DFT results

| Compound | Space group | Case | measured | Functional | Remark | Result |
|---|---|---|---|---|---|---|
| Sb4Se3Te3 | Pm | - | - | MACE-MPA-0+D3(BJ) (machine-learned potential) | without LO-TO splitting | highest phonon wavenumber at q = 0 (without LO–TO splitting) 195 cm^-1 |
| MgSnO3 | Pca2_1, No. 29 | lattice fixed to that of CdSnO3 | - | GGA-PBEsol | - | avg. NN distance rNN 2.105 Å; ⟨dNN⟩ (Mg site, 5-fold coordination) 2.174 Å |
| TaFe2 | Fd-3m, No. 227 | - | - | MACE-MPA-0 (machine-learned potential) | - | frequency of the lowest Γ-point optical mode (negative values denote imaginary frequencies) 128.9 cm^-1 |
| ZrWNi | Imma | spins alternating (110) planes | - | GGA-PBE | - | magnetic moment 0.00 μB/atom |
| CdSnS2 | R3m, No. 160 | [1-100] axis strained uniaxially by -1.5% | - | PBE0@PBE | - | calculated energy band gap 0.99 eV |
| hcp Au | P6_3/mmc, No. 194 | - | Au (Fm-3m): bulk modulus = 173.2 GPa (298 K, isothermal) | GGA-PBEsol | - | bulk modulus 174 GPa |
| Ruddlesden-Popper Sr2ZrO4 | - | - | - | GGA-PBEsol | - | calculated energy band gap 3.17 eV |
| B2 CoTi | Pm-3m, No. 221 | - | formation enthalpy = -82.6 kJ/mol (298 K, direct synthesis calorimetry) | GGA-PBE | - | ΔEf -0.40 eV per atom |
| Ge2BiGaTe5 | P3m1 | - | - | SCAN | doubtful: it includes the strain energy of another functional's geometry | ΔEf -0.08 eV per atom |
| AlB2 | P6/mmm | -3% biaxial strain in the (0001) plane | - | GGA-PBEsol | - | DOS within ~0.2 eV of EF 0.126 states/eV per atom; total energy per atom referenced to zero strain 33.76 meV per atom; mean in-plane normal stress in the tension-positive convention -21.63 GPa |
| Cd6S3Se2Te | Cm | -0.5% uniaxial strain along [100] | - | LDA | doubtful: the gap is so narrow that the bands may be inverted | effective mass of electrons 0.06 m0 |
| WSeTe | - | 2D sheet, +3% in-plane biaxial strain | - | PET-OMat-S (machine-learned potential) | - | frequency of the lowest Γ-point optical mode (negative values denote imaginary frequencies) 134.0 cm^-1 |
| Cs2LiLuCl6 | R-3m, No. 166 | [11-20] axis strained uniaxially by -1.2% | - | GGA-PBE | - | calculated smallest direct gap 5.177 eV |
| In2Te3 | - | sheet, +1% biaxial strain in its plane | - | PBEsol+D3(BJ) | - | work function Φ 5.23 eV |
| Lu2NbVO8 | I-4 | on the lattice of Ce2NbVO8 | - | GGA-PBEsol | - | avg. NN distance rNN 1.907 Å; ⟨dNN⟩ (Lu site, 8-fold coordination) 2.405 Å |
| TlGaSeTe | Fmmm | - | - | GGA-PBE | - | effective mass of electrons 0.45 m0 |
| NaBiTiSnO6 | R3, No. 146 | [11-20] axis strained uniaxially by -3% | - | SCAN | - | hole effective mass (harmonic mean over directions) 1.672 m0 |
| Mg14ZnSb | P-6m2 | - | - | r²SCAN | - | density ρ 2.512 g/cc; avg. NN distance rNN 3.085 Å |
| NiO | P4/nmm, No. 129 | - | - | LDA | - | DOS within ~0.2 eV of EF 0.869 states/eV per atom |
| Al2NP | P3m1 | - | - | r²SCAN | - | frequency of the lowest Γ-point optical mode (negative values denote imaginary frequencies) 160.0 cm^-1 |
| SrPbZrOsO6 | I-4, No. 82 | - | - | GGA-PBEsol | - | magnetic moment 0.20 μB/atom |
| TiMoS2Te2 | P3m1, No. 156 | - | - | PBE+D3(BJ) | - | volume 21.2 Å³ per atom |
| rocksalt NaBr | Fm-3m, No. 225 | biaxially strained by -1.2% in the (001) plane | unstrained NaBr (Fm-3m): static permittivity = 5.99 (at 2 MHz) | GGA-PBE | - | total (electronic + ionic) dielectric constant 6.8 |
| MnZnOS | P3m1 | - | - | GGA-PBE | - | ΔEf -0.97 eV per atom |
| NiTiF6 | Fm-3m, No. 225 | - | - | GGA-PBE | - | frequency of the lowest Γ-point optical mode (negative values denote imaginary frequencies) -43.20 cm^-1 |
| C14 Laves phase TiFe2 | P63/mmc | -2.4% biaxial strain in the (0001) plane | - | LDA | - | lattice strain Δd/d0 of the (0001) planes 2.055 % |
| HfMoS5 | I4mm, No. 107 | P = 2 GPa | - | GGA-PBE | - | DOS within ~0.2 eV of EF 0.521 states/eV per atom |
| Mn3Ge | P6_3/mmc, No. 194 | - | - | AM05 | - | ΔEf -0.10 eV per atom |
| BaSrHf2O6 | Amm2, No. 38 | - | - | PW91 | - | calculated energy band gap 3.65 eV |
| anatase (TiO2) | - | biaxially strained by -1% in the (001) plane | unstrained TiO2 (I41/amd): volume = 11.36 Å³/atom (diffraction) | GGA-PBEsol | - | volume 11.3 Å³ per atom |
| Ga3AlSb4 | R3m, No. 160 | - | - | SevenNet-l3i5 (machine-learned potential) | - | volume 29.7 Å³ per atom |
| Mg4ZrSnO8 | P2/m, No. 10 | - | - | GGA-PBEsol | - | θD^el 620.3 K |